Calculated properties

anti-Ruddlesden-Popper Ba4Sb2O (#139) was studied in PBE+D3(BJ), where its volume equals 35.4 Å³/atom. In the lab, it shows a volume of 33.55 Å³/atom (diffraction).